DFT results

compound; space group; system; experiment; functional; remark; mean atomic volume [Å³/atom]
Pt2Pb2SSe3; P4mm; -; -; BEEF-vdW; -; 23.9
VZn2Se4; I-4; +1.2% (001) biaxial strain; -; PET-OMat-S (machine-learned potential); -; 25.2
Ni4Pt4RuFe; P4mm; -0.75% (110) biaxial strain; -; DFT-HSE06; doubtful; 13.2
Pd2HfO6; P-31m; -; -; DFT-r2SCAN; -; 11.1
LaCaSe2; P4/mmm; -1.5% (001) biaxial strain; -; DFT (LDA); -; 25.3
Fe6AlGaB; P-6; spins ferromagnetic; -; DFT-PBEsol; -; 11.0
Pd6SbTe2; I4mm; -; -; DFT-r2SCAN; -; 19.2
Cd3Ni; Pm-3m; -; -; DFT-PBEsol; -; 17.2
AuInSc2Se4; P2/m; -; -; DFT-r2SCAN; -; 23.9
SiNH6F; R3m; -; -; rev-vdW-DF2; -; 10.2
Bi2RuKO6; R3; -3.6% (0001) biaxial strain; -; DFT-PBEsol; -; 14.6
Ag3ZrSe4; Pmm2; -; -; PET-OMat-S (machine-learned potential); -; 28.0
NbZr3N; Pm-3m; -; -; PET-OMat-S (machine-learned potential); -; 18.3
SnSi2O6; C222; +2.4% (001) biaxial strain; -; CHGNet 0.3.0 (machine-learned potential); -; 17.1
Pb2Sn3Si3; P3m1; at 1 GPa; -; PET-OMAD-S (machine-learned potential); -; 29.5
AlB2; P6/mmm; -1% uniaxial strain parallel to [1-100]; -; PET-OMat-S (machine-learned potential); -; 8.5
CuNaSe; Cmme; +1% (001) biaxial strain; unstrained CuNaSe (P4/nmm): volume 19.11 Å³/atom (diffraction); DFT-PBEsol; -; 24.2
Cu2Ag2Co3; Cm; at 15 GPa; -; EAM (force field); -; 12.1
La2ScInO6; P21/c; at 6 GPa; -; PET-OMAD-S (machine-learned potential); -; 13.2
K2Li2HfS4; C2/m; -; -; DFT-PBEsol; -; 20.8
Mo3W4; I4/mmm; +2% uniaxial strain parallel to [110]; -; EAM (force field); -; 16.0
CaSe2; Pna21; -; -; OFR2; -; 25.3
Cd5Sn3; P4/mmm; -; -; PET-OMat-S (machine-learned potential); -; 25.1
Ge3SeTe2; Pmmn; -; -; DFT-r2SCAN; -; 25.8